Calculated properties

At the r²SCAN+rVV10 level, LiRuGa2 (Fm-3m) shows a formation energy of -0.35 eV per atom. At the vdW-DF-cx level, Tl2SrF4 (I4/mmm) shows a formation energy of -2.69 eV per atom. At the r²SCAN+rVV10 level, matlockite-type SrClF shows a density of 4.05 g/cm³, an energy above competing phases of -63 meV/atom and a cohesive energy of 5.06 eV/atom. According to DFT (r2SCAN), NaAc4AsTe4 (R-3m) has a formation energy of -1.75 eV per atom. At the DFT (r2SCAN) level, orthorhombic GdScO3 shows a largest atomic moment of 6.85 μB, a magnetisation of 0.00 T and a lead of parallel spins over the best other order of -2 meV per magnetic atom. At the DFT (r2SCAN) level, the (100) surface of Ce3ThN4 (Pm-3m) shows a surface energy of 0.99 J/m². At the golden rule with model ε(q) on k·p from HSE with spin-orbit coupling, exact exchange interpolated by composition level, In2AsP strained by +0.6% shows a log10 of the direct electron Auger coefficient Cn of -29.59 cm⁶/s. According to DFT (r2SCAN), YScAl2O6 (P2_1/m) has a hole self-trapping energy of 0.46 eV and a depth of the self-trapped hole's level of 1.73 eV. At the hybrid DFT (HSE06) level, CsCuH2S2 (P21/c) shows a calculated band gap of 4.05 eV. According to DFT (r2SCAN), orthorhombic perovskite NaMgH3 has a formation energy of -0.30 eV per atom. Experiment gives NaMgH3 (Pnma) a formation enthalpy of -145 kJ/mol, or -0.301 eV per atom (from hydrogen's equilibrium pressures). According to DFT (r2SCAN), metamunirite (NaVO3) has a net magnetic moment of 0.00 μB per atom. According to DFT (r2SCAN), NiRh2Te4 (C2/m) has a volume of 21.7 Å³ per atom. According to RPBE, the (001) surface of Pt2AuBi6 (Cm) has an adsorption energy of O by RPBE of 1.26 eV, an adsorption energy of OH by RPBE of 0.47 eV and an adsorption energy of O less that of OH by RPBE of 0.79 eV. According to hybrid DFT (HSE06), Cd4PCl5 (C2/m) has a calculated band gap of 0.89 eV. According to DFT (r2SCAN), La4NiN (Cmcm) has a volume of 26.4 Å³ per atom. According to r²SCAN+rVV10, Cu2Te5I2 (P-3m1) has an exfoliation energy of 15.8 meV/Å². According to DFT (r2SCAN), Co2NiAl3 (P-3m1) has a largest atomic moment of 0.84 μB, a magnetisation of 0.27 T, a size of the spin polarisation at Fermi level of 38 % and a lead of parallel spins over the best other order of 22 meV per magnetic atom. According to RPBE, the (110) surface of TmScBC2 (I4mm) has a barrier to splitting gaseous NH3 in RPBE of 0.00 eV, a barrier to splitting adsorbed NH3 in RPBE of 0.56 eV, a transition-state energy for splitting NH3 in RPBE of -0.08 eV, an adsorption energy of whole NH3 in RPBE of -0.64 eV and an energy of NH3's fragments side by side in RPBE of -1.39 eV. At the DFT (r2SCAN) level, Cs3NaW2O8 (P-3m1) shows a formation energy of -2.36 eV per atom. According to DFT (r2SCAN), LuO(OH) (Pmn21) has a formation energy of -2.81 eV per atom. At the DFT (PBE) level, BaSc2Ga2 (I4/mmm) shows a formation energy of -0.30 eV per atom. At the DFT (r2SCAN) level, the (10-14) surface of Cs2Mg2(SO4)3 (P6_3) shows a surface energy of 0.48 J/m². At the B3LYP-D3(BJ) level, the methyl silyl ether Me(tert-Bu)2Si–OMe at 400 °C shows a saddle energy on oxide of 1.13 eV and a reaction energy on oxide of -0.45 eV. According to VASP (PBEsol), Si, doped with 10^17.5 cm⁻³ B, grown at 1100 °C has a log10 of the holes per cm³ of 17.47, an acceptor level of 0.0263 eV, a log10 of the compensating charge per cm³ of 12.21, a log10 of the solubility per cm³ of 20.08 and a supersaturation of -0.909 eV. According to DFT (r2SCAN), spinel CdAl2O4 has an electronic permittivity by r2SCAN of 3.44. At the DFT (PBE) level, H3C–Si–Si–CH3 dimers shows a strain and crowding energy of 0.25 eV per dimer and an ionisation energy of 3.74 eV. According to HSE06, with the vacuum from r²SCAN+rVV10, the (100) surface of Li2BaPbS4 (I-42m) has an ionisation energy by HSE06 of 7.01 eV and an electron affinity by HSE06 of 4.61 eV. According to r²SCAN+rVV10, 2H-TaTe2 has a volume of 27.6 Å³ per atom. Experiment gives TaTe2 (C2/m) a volume of 26.32 Å³/atom (diffraction). According to DFT (r2SCAN), Tm2Si2O7 (C2/m) (remark: 4f moments left out) has a net magnetic moment of 0.00 μB per atom. At the r²SCAN+rVV10 level, MoSi2-type Hf2Cu (I4/mmm) shows a density of 12.71 g/cm³, an energy above competing phases of -51 meV/atom, a cohesive energy of 5.99 eV/atom and a states at Fermi level of 0.47 per eV per atom. According to DFT (r2SCAN), TbNiBN (P4/nmm) (remark: 4f moments left out) has a net magnetic moment of 0.00 μB per atom. At the DFT (r2SCAN) level, the (11-21) surface of CaCu5-type LaCu5 shows a surface energy of 1.26 J/m².